Pd6AlSnSi (P-6); PBEsol; atomic volume 15.0 A^3/atom
monoclinic silver telluride; r2SCANh; atomic volume 23.1 A^3/atom; vs expt.: volume 22.58 Å³/atom (295 K, diffraction)
Cs12Ag5BiCuTa5Te20Se4 (F222); r2SCAN+rVV10; atomic volume 39.1 A^3/atom
CoGeTe (Pbca, orthorhombic); r2SCAN; atomic volume 17.8 A^3/atom
K4Li2CaSiAs4 (I-42m, tetragonal); r2SCAN; atomic volume 26.3 A^3/atom
La3Ag3Sb4 (I-43d, cubic); r2SCAN+rVV10; atomic volume 26.4 A^3/atom
ThPd5Cd2 (I4/mmm, tetragonal); r2SCAN; atomic volume 17.8 A^3/atom
LaY3Hf2Ta2N10 (Pm, monoclinic); r2SCAN; atomic volume 13.2 A^3/atom